First-principles data

formula	space group	case	theory	remark	result	measured
indium monotelluride	C2/m	-	PBE+D3(BJ)	-	bulk modulus B 30 GPa	InTe (I4/mcm): bulk modulus 28.7 GPa (high-pressure diffraction)
CaZn3O4	Amm2	+2% biaxial strain parallel to (010), zero out-of-plane strain	PBEsol	-	m_e* 0.22 m_0	-
SbVS4	P-6m2	-	r²SCAN	-	computed band gap 0.00 eV	-
NaBa4Sb3O	I4/mcm	-	r²SCAN	doubtful: it includes the strain energy of another functional's geometry	formation energy per atom -1.52 eV atom⁻¹	-
2H β-gallium selenide	-	-	PET-OMat-S+D3(BJ) (machine-learned potential)	without LO-TO splitting	highest phonon wavenumber at q = 0 (without LO–TO splitting) 300 cm^-1	highest zone-centre phonon 306.4 cm⁻¹ (hexagonal layered (beta), single crystal, Raman scattering)
PZT 50/50	Pmm2	-1% biaxial strain parallel to (001)	MACE-MPA-0 (machine-learned potential)	doubtful: it relaxed to a cell whose proportions differ from the given one's by over 8%; without LO-TO splitting	highest phonon wavenumber at q = 0 (without LO–TO splitting) 751 cm^-1	-
FeIr6Pd	P4/mmm	-	MACE-MPA-0 (machine-learned potential)	-	lowest Γ-point phonon frequency excluding acoustic modes (imaginary reported as negative) 92.76 cm^-1	-
ordered Al0.25Ga0.75Sb	P-43m	-	PBEsol	-	cell length a 6.127 Å; calculated density 5.220 g cm⁻³; mean distance to the closest neighbouring atom 2.652 Å	-